Simulation summary

r²SCAN predicts that orthorhombic La₃In₃Si (Imm2, orthorhombic) has an E_form of -0.7 eV atom⁻¹. BEEF-vdW gives cubic Mg₂Sc₆O (Fm3̄m, cubic) an E_form of -0.7 eV atom⁻¹. MACE-MPA-0 (machine-learned potential) predicts that chalcopyrite-type zinc tin antimonide has an E_form of -0.1 eV atom⁻¹. rVV10 gives hexagonal Nb₃VS₈ (P6̄m2, hexagonal) an E_form of -1.1 eV atom⁻¹. PET-OMat-S (machine-learned potential) gives tetragonal Ti₂Si₃ (P4̄c2, tetragonal) an E_form of -0.2 eV atom⁻¹. BLYP gives tetragonal Sc₄RuCo (P4/mmm, tetragonal) (remark: doubtful: it includes the strain energy of another functional's geometry) an E_form of -0.4 eV atom⁻¹. r²SCAN predicts that tetragonal Ni₅PbAs (P4/mmm, tetragonal) has an E_form of 0.0 eV atom⁻¹. HSE06 gives hexagonal V₄C₂AsSe (P6̄m2, hexagonal) an E_form of -0.7 eV atom⁻¹. MS1 gives CrAs (I41md) an E_form of 0.0 eV atom⁻¹. vdW-DF-cx gives trigonal PbZn₇O₈ (P3m1, trigonal) (remark: doubtful: it includes the strain energy of another functional's geometry) an E_form of -1.5 eV atom⁻¹. PET-OMat-S (machine-learned potential) predicts that Ru9Ni (P-6m2) has an E_form of 0.0 eV atom⁻¹. GGA-PBEsol predicts that trigonal PbCd₅S₆ (P3m1, trigonal) has an E_form of -0.6 eV atom⁻¹. rVV10 predicts that rhombohedral Cd₄SnS₄Te (R3m, rhombohedral) (remark: doubtful: it includes the strain energy of another functional's geometry) has an E_form of -0.5 eV atom⁻¹. GGA-PBEsol predicts that tetragonal HfSiC₂ (P4̄m2, tetragonal) has an E_form of 0.0 eV atom⁻¹. GGA-PBEsol predicts that monoclinic K₂Hf₂O₅ (C2/m, monoclinic) (remark: doubtful: two programs disagree under PBEsol) has an E_form of -2.8 eV atom⁻¹. r2SCAN+rVV10 gives B20 rhodium monogermanide (remark: doubtful: it includes the strain energy of another functional's geometry) an E_form of -0.5 eV atom⁻¹. Experiment gives RhGe (Pnma) a formation enthalpy of -113.8 kJ/mol, or -0.5897 eV/atom (direct synthesis calorimetry).